Simulation summary

| Crystal | Space group | Case | lab value | Theory | Remark | Result |
|---|---|---|---|---|---|---|
| hexagonal C₂SiW | #186 | - | - | SevenNet-l3i5 (machine-learned potential) | without LO-TO splitting | highest phonon wavenumber at q = 0 (without LO–TO splitting) 922 1/cm |
| trigonal AsO₆PbSb(112̄0) | #149 | t_film = 10.4 Å | - | HSE06@PBE | - | CBM depth below vacuum 4.44 eV |
| monoclinic GeLi₂SSe₂ | #9 | - | - | DFT-r2SCAN | doubtful: it includes the strain energy of another functional's geometry | E_f -0.93 eV per atom |
| WTi3C4 | R-3m | (11-20) surface, 7.7 Å film | - | DFT-PBEsol | doubtful: it includes the strain energy of another functional's geometry | surface energy σ 3.71 J/m² |
| tetragonal Al₂AsP | #115 | Se at the P position (Se_P), sublattice concentration 1/8 | - | PET-OMat-S (machine-learned potential) | - | substitutional energy 0.00 eV |
| B2 nickel monoaluminide(110) | #221 | t_film = 12.3 Å | - | DFT-PBE | - | ⟨dNN⟩ 2.476 Å; vertical distance between the film's topmost and bottommost nuclei 10.41 Å; shortest interatomic distance 2.421 Å |
| TiCoCuAl | P4mm | (110) surface, 5.9 Å film | - | DFT-PBEsol | - | ⟨dNN⟩ 2.428 Å; vertical distance between the film's topmost and bottommost nuclei 4.298 Å; shortest interatomic distance 2.346 Å |
| orthorhombic AuGa | #62 | - | - | PBEsol+D3 | - | D(E) averaged from about 0.2 eV below to about 0.2 eV above EF 0.235 states/eV per atom |
| NbRu2Al | Fm-3m | (110) surface, 8.6 Å film | - | DFT-PBEsol | - | work function 4.57 eV |
| orthorhombic GeTe₄Zr | #36 | - | - | PBE+D3(BJ) | - | theoretical E_LUMO − E_HOMO 0.149 eV |
| gray antimony (Sb) | - | - | volume 30.21 Å³/atom (299 K, diffraction) | PET-OMat-S (machine-learned potential) | - | cell volume per atom 32.0 Å^3/atom |
| orthorhombic Cd₄Te₅Zn(100) | #44 | t_film = 9.2 Å | - | DFT-PBE | - | ionization potential 5.30 eV |
| MnP-type palladium monosilicide | #62 | - | formation enthalpy -54 kJ/mol | DFT-PBEsol | - | E_f -0.61 eV per atom |
| orthorhombic C₃Hf₂N₂NbZr₂ | #44 | - | - | PET-MAD-S 1.6 (machine-learned potential) | - | E_f -1.39 eV per atom |
| orthorhombic HfSi₆Ta₂(001) | #21 | t_film = 19.9 Å | - | MACE-MPA-0 (machine-learned potential) | - | surface energy σ 1.95 J/m² |
| B33 NiTi | - | - | NiTi (phase not stated): formation enthalpy -16.05 kcal/mol (298 K) | DFT-PBEsol | doubtful: it includes the strain energy of another functional's geometry | E_f -0.40 eV per atom |